{"formula": "Ag2LiP2Yb", "sg": "No. 164", "xc": "PBEsol", "bulk modulus B [GPa]": 82}
{"formula": "AlCdCuS3", "sg": "No. 8", "xc": "HSE06", "calculated min. direct gap [eV]": 1.972}
{"formula": "Np2Te5", "sg": "No. 137", "xc": "r2SCAN", "D(E) averaged from about 0.4 eV below to about 0.4 eV above E_F [states/eV per atom]": 0.878, "near-E_F spin polarization [%]": 52.52, "max. atomic spin moment m_s [μB]": 3.655}
{"formula": "Sc4RuIr", "sg": "I422", "case": "at 4 GPa", "xc": "r2SCAN+SOC", "V/N [Å^3/atom]": 19}
{"formula": "A15 elemental tantalum", "xc": "LDA", "D(E) averaged from about 0.2 eV below to about 0.2 eV above E_F [states/eV per atom]": 1.050}
{"formula": "C5Mo2Si2Ti", "sg": "No. 156", "xc": "MS1", "remark": "doubtful: it includes the strain energy of another functional's geometry", "formation energy [eV/atom]": 0.3}
{"formula": "C4H5N3O2", "sg": "No. 1", "xc": "EV93", "hole eff. mass (directional harmonic avg.) [m₀]": 1.935}
{"formula": "Ag2BaGe2", "sg": "No. 139", "case": "uniaxial strain ∥ [100]: +1.6%", "xc": "PBEsol", "V/N [Å^3/atom]": 22, "experimental value": "unstrained Ag2BaGe2 (I4/mmm): volume 22.42 Å³/atom (diffraction)"}
{"formula": "Ba2OsP2", "sg": "I4/mmm", "case": "at 4 GPa", "xc": "TM", "net magnetic moment μ [Bohr magnetons per atom]": 0.1}
{"formula": "CdCoO4Rh", "sg": "No. 62", "xc": "r2SCAN", "max. atomic spin moment m_s [μB]": 0.000}
{"formula": "Al4As3BSb2", "sg": "No. 8", "xc": "MACE-MPA-0 (machine-learned potential)", "formation energy [eV/atom]": -0.2}
{"formula": "CoMoNi2Si4W", "sg": "No. 5", "case": "C2 atomic arrangement with 0% mixed pairs", "xc": "r2SCAN", "formation energy [eV/atom]": -0.1}